With DFT-HSE06, we obtain for YTlGeI6 (P312) a calculated band gap of 3.45 eV. With rSCAN, we obtain for tetragonal Ru2Rh3Al5 (No. 123) a calculated band gap of 0.00 eV. With M05, we obtain for monoclinic Ba2ScTaO6 (No. 12) a calculated band gap of 5.68 eV. When Ba2ScTaO6 (Fm-3m) is measured, the band gap is 4.66 eV (powder, diffuse reflectance). Calculations on triclinic TiSe2Cl2 (No. 2) (lattice parameters set to ZrSe2Cl2 values) with HLE17 yield a calculated band gap of 0.92 eV. Calculations on rhombohedral MnHfO3 (No. 148) with DFT-HSE06 yield a calculated band gap of 4.81 eV. Calculations on monoclinic In6P4SbAs (No. 8) with DFT-r2SCAN (remark: doubtful: the gap is so narrow that the bands may be crossed or inverted) yield a calculated band gap of 0.09 eV. Calculations on orthorhombic Ag4Hg (No. 71) with DFT (LDA) yield a calculated band gap of 0.00 eV. With EV93, we obtain for orthorhombic Mg2HgO3 (No. 63) a calculated band gap of 0.00 eV. Calculations on rhombohedral HgGa4Sb4Te (No. 160) ([11-20] axis strained by +2%, remaining dimensions unchanged) with B3PW91 yield a calculated band gap of 0.47 eV. With DFT-HSE06, we obtain for L12 FePd3 (Pm-3m) (+4.5% biaxial strain in the (110) plane, other dimensions held) a calculated band gap of 0.00 eV. Experimentally, unstrained FePd3 (Pm-3m) has a band gap of 0 eV (a metal, no gap). Calculations on NaCuSe (Cmcm) (at 2 GPa) with DFT-HSE06 yield a calculated band gap of 2.48 eV. With PBE0, we obtain for tetragonal Ga4C2SSe (No. 82) a calculated band gap of 2.91 eV. With DFT-HSE06, we obtain for trigonal CaGa2Si2 (No. 164) (lattice parameters set to LaGa2Si2 values) a calculated band gap of 0.00 eV. Calculations on orthorhombic SrPb4Se5 (No. 71) with DFT (LDA) yield a calculated band gap of 0.69 eV. Calculations on Be2CuInS4 (I-42m) (on the lattice of Be2CuGaS4) with GW (G₀W₀@PBEsol) yield a calculated band gap of 2.89 eV. Calculations on CsNaS (P63/mmc) with DFT-PBEsol yield a calculated band gap of 2.14 eV. Calculations on tetragonal K2Ca2BiAs (No. 99) with rMS-RPBEl yield a calculated band gap of 1.19 eV. With PBEsol+DMFT, we obtain for tetragonal AuPdSn (No. 129) (lattice parameters set to AuInSn values) a calculated band gap of 0.00 eV. With TASK, we obtain for wurtzite BeS (biaxial ε∥ = +1.5%, (11-20) plane) a calculated band gap of 4.86 eV. In the lab, unstrained BeS (F-43m) shows a band gap of 5.5 eV. With HISS, we obtain for rhombohedral LiSmS2 (No. 166) a calculated band gap of 0.00 eV. Calculations on tetragonal Pt5Ni (No. 123) with DFT-PBEsol yield a calculated band gap of 0.00 eV. With AM05, we obtain for Pb3HgSe2Te2 (P3m1) a calculated band gap of 0.48 eV. Calculations on Pd3AgAuSn (Pm) with OFR2 yield a calculated band gap of 0.00 eV. Calculations on monoclinic SrVO2 (No. 12) with DFT-HSE06 yield a calculated band gap of 2.66 eV.